When 3R-molybdenum(IV) telluride is calculated with DFT (LDA) (remark: doubtful: it includes the strain energy of another functional's geometry), the E$_{form}$ is -0.3 eV/atom. In the lab, MoTe2 (P21/m) shows a formation enthalpy of -84 kJ/mol (powder, 298.15 K, quoted from O'Hare and Hope).